Calculated properties

rev-vdW-DF2 gives TlOH (space group R3m) a ρ of 6.56 g/cm³. Experimentally, TlOH (phase not stated) has a density of 7.44 g/cm³ (298 K).
r2SCAN predicts that Li4Mn5O9 (space group #1) has a maximum local magnetic moment of 3.79 μB, a μ_0M of 1.49 T, a magnitude of the spin polarization at the Fermi level of 100 % and an energy change from FM to the most stable non-FM ordering of 11 meV per magnetic atom.
r2SCAN+D4 gives PH3S (space group P-1) a crystal lattice energy of 43.1 kJ/mol.
PBE predicts that ZrTaW (space group #74) has a magnetic moment of 0.0 μB/atom.
r2SCAN+U predicts that K2CoFeO4 (space group #7) has a V/N of 16 Å3/atom.
HSE06 gives KBaHgBi (space group #216) a calculated energy gap of 1.1 eV.
LDA against the same mixture gives Tl2SiTeO6 (space group #163) (compare: mixture) an energy above the competing phase assemblage in the local-density approximation of -16 meV/atom.
r2SCAN+rVV10 gives MgSO3·5H2O (space group #1) (spin-unpolarized) a ρ of 2.02 g/cm³ and a cohesion energy of 3.86 eV atom⁻¹.
r2SCAN gives Li2Gd2InSn (space group #115) an E_form of -0.3 eV atom⁻¹.
r2SCAN gives CsTlF4 (space group #140) an E_form of -2.4 eV atom⁻¹.
PBE predicts that MnV2O6 (manganese metavanadate) (space group #139) has a V/N of 28 Å3/atom. In the lab, MnV2O6 (C2/m) shows a volume of 11.39 Å³/atom (diffraction).
HSE06 gives Cs2Zn3TeS3 (space group Cc) a calculated energy gap of 3.4 eV.
r2SCAN predicts that Ca2Ti3O8 (space group C2/m) has a ρ of 3.65 g/cm³ and a cohesion energy of 6.56 eV atom⁻¹.
r2SCAN+rVV10 predicts that VFeSb (space group F-43m) has an E_form of -0.1 eV atom⁻¹.
r2SCAN gives Ti2Co3Si2 (space group #160) a maximum local magnetic moment of 0.92 μB, a μ_0M of 0.13 T, a magnitude of the spin polarization at the Fermi level of 100 % and an energy change from FM to the most stable non-FM ordering of 17 meV per magnetic atom.
r2SCAN+U+rVV10 predicts that MnZrI6 (space group #163) has a magnetic moment of 0.0 μB/atom.